First-principles data

When the erbium zinc sulfide Er₂ZnS₄ (No. 227) is calculated with r2SCAN+rVV10 (remark: 4f moments left out), the net magnetic moment is 0.0 μB per atom.
Measurements on Cu1.75S (alloy, orthorhombic anilite, Pnma) find an optical gap of 2.02 eV (direct-gap extrapolation, thermally evaporated film, Tauc plot). When Cu7S4 (Pnma) is calculated with DFT-HSE06, the calculated band gap is 0.0 eV.
When HgTe (F-43m) is measured, the volume is 34.01 Å³/atom (diffraction). We ran r2SCAN+rVV10 on mercury(II) telluride (No. 216) and found that its volume is 35 Å³ per atom.
When CdI2-type titanium(IV) telluride is calculated with RPA on RPBE's orbitals, for r2SCAN+D4's lowest face, the surface energy by the RPA is 0.19 J/m².
We ran r2SCANh on LaY17Bi6O36 (P1) and found that its volume is 16 Å³ per atom.
In the lab, PbWO4 (P21/c) shows a density of 8.46 g/cm³ (raspite, natural mineral, specific gravity). We ran DFT-r2SCAN on raspite (lead tungsten oxide) and found that its density is 8.31 g/cm³, its energy above competing phases is -62 meV/atom and its cohesive energy is 5.77 eV/atom.
We ran DFT-r2SCAN on wurtsalt N₂ZnZr and found that its formation energy is -1.1 eV per atom.
We ran DFT-r2SCAN on α-tristrontium phosphate (No. 166) and found that its net magnetic moment is 0.0 μB per atom.
We ran DFT (LDA) on the hafnium silicide Hf₃Si (No. 86) (compare: mixture) and found that its volume in LDA is 18.74 Å³ per atom and its formation energy in LDA is -0.553 eV per atom.
When intermetallic BaAg₄Ga₂ (No. 139) is calculated with DFT-r2SCAN, the formation energy is -0.1 eV per atom.
We ran DFT-r2SCAN on intermetallic HfAu₂(110) surface (No. 139) (remark: on (110), O next to Hf, H to Au and Hf) and found that its barrier to splitting adsorbed H2O in r2SCAN is 0.45 eV, its energy of H2O's fragments side by side in r2SCAN is -1.92 eV and its transition-state energy for splitting H2O in r2SCAN is -0.773 eV.
When the hafnium zirconium nitride HfZr₃N₄ (No. 221) is calculated with r2SCAN+rVV10, the density is 8.89 g/cm³, the cohesive energy is 7.48 eV/atom and the states at Fermi level is 0.319 per eV per atom.
We ran DFT-r2SCAN on the (110) surface of Ag2GaAlSe4 (I-4) and found that its surface energy is 0.6 J/m².
We ran DFT-r2SCAN on the lanthanum osmium carbide La₇Os₄C₉ (No. 12) and found that its formation energy is -0.4 eV per atom.
When intermetallic LiCu₂₄Al₇ (No. 44) is calculated with DFT-r2SCAN, the net magnetic moment is 0.0 μB per atom.
When the (112) face of calcium platinum germanide CaPt₂Ge₂ (No. 129) is calculated with DFT-r2SCAN, the work function is 4.1 eV.
We ran an estimate of Ce³⁺'s light (r2SCAN+U ΔSCF and a learned potential's force constants, scaled to measurement) on paralstonite barium calcium carbonate and found that its estimated energy of Ce³⁺'s 5d-4f emission is 3.27 eV.
We ran DFT-PBEsol on the tantalum niobium carbide TaNb₄C₄ (No. 87) and found that its net magnetic moment is 0.0 μB per atom.
We ran DFT-r2SCAN on tetragonal lanthanum orthovanadate (no spin) and found that its formation energy is -3.3 eV per atom.
When N₃Sc₄Si(10-12) surface (No. 194) is calculated with DFT-r2SCAN, the surface energy is 1.9 J/m².
We ran DFT-r2SCAN on intermetallic Y₁₁Mg₉Co₄ (No. 65) and found that its shear modulus is 28 GPa and its Young's modulus is 71 GPa.
When the (100) surface of ZrRuSb (F-43m) is calculated with DFT-PBEsol, the surface energy is 1.6 J/m².
When Cu₂S₂SeSn (No. 36) is calculated with DFT-r2SCAN, the density is 5.12 g/cm³, the energy above competing phases is 31 meV/atom and the cohesive energy is 3.62 eV/atom.
When intermetallic Tc₃FeAl₄(102) surface (No. 51) is calculated with DFT-r2SCAN, the work function is 4.5 eV.